At the PBE+D3(BJ) level, hexagonal WMoS2Se2 (space group P-6m2, No. 187) (-1% equibiaxial strain in (0001)) (remark: doubtful) shows a static dielectric constant ε0 of 13.5. According to PBEsol+U, AgNdO2 (space group I41/amd) has a net spin moment of 0.75 μB/atom. At the DFT (LDA) level, cubic manganese aluminate (space group Fd-3m, No. 227) (in the unit cell of MnV2O4) shows a highest spin moment of any atom of 4.525 μ_B. Measurements on unstrained MnAl2O4 (spinel, Fd-3m) find an ordered moment of 3.58 μB (for Mn, 4.2 K, tetrahedral site, inversion 0.042, not corrected for inversion, neutron diffraction). At the DFT-PBEsol level, cubic Cu7Ni (space group Fm-3m, No. 225) shows a ΔEf of 0.00 eV per atom. According to vdW-DF-cx, willemite-II silicon nitride (at a pressure of 6 GPa) has a volume of 9.5 Å^3/atom. Experimentally, Si3N4 (P63/m) at ambient pressure has a volume of 10.40 Å³/atom (295 K, diffraction). At the r2SCAN0 level, Li2PdSe2 (space group Immm) shows a calculated Eg of 2.09 eV. According to DFT-PBE, orthorhombic SrZn2Si2 (space group Imm2, No. 44) has a calculated Eg of 0.00 eV. At the DFT (r2SCAN) level, In2GaAlS6 (space group P-6m2) shows a θD^el of 347.9 K.